crystal & symmetry & system & theory & remark & magnetic moment [Bohr magnetons per atom] & observed \\
\hline
TiVO4 & Cmmm & +1.5% uniaxial strain along [001] & optB88-vdW & - & 0.17 & - \\
rhombohedral ordered Ta0.5Nb0.5Co2 & No. 166 & (0001) in-plane biaxial strain of +1.5% & DFT (PBEsol) & - & 0.16 & - \\
rhombohedral Mn3MgLi2O8 & No. 166 & - & rSCAN & - & 0.64 & Mn3MgLi2O8 (P4332): net moment = 0.643 μB/atom (roughly, at 1.8 K, by magnetisation measurements, on a polycrystal) \\
Sr2TiMnO6 & P4/mmm & -1.6% biaxial strain in the (001) plane & DFT (PBE) & not the ground state & 0.30 & - \\
monoclinic CuGdS2 & No. 14 & - & PBE+U & - & 0.00 & - \\
tetragonal Al3IrCoNi & No. 99 & - & r2SCAN meta-GGA & - & 0.13 & - \\
MnP-type FeAs & No. 62 & (001) in-plane biaxial strain of -0.8% & DFT (PBEsol) & - & 0.00 & - \\
cubic FeAg4F7 & No. 216 & - & PBE+U & - & 0.00 & - \\
cubic RhEuGe & No. 198 & - & PBE+U & - & 2.38 & - \\
cubic Mn2ZnSe4 & No. 227 & - & DFT (PBE) & - & 1.13 & - \\
hexagonal In2CuGeO6 & No. 187 & - & rSCAN & - & 0.12 & - \\
trigonal Fe4NbZr & No. 164 & - & DFT (PBE) & - & 0.94 & - \\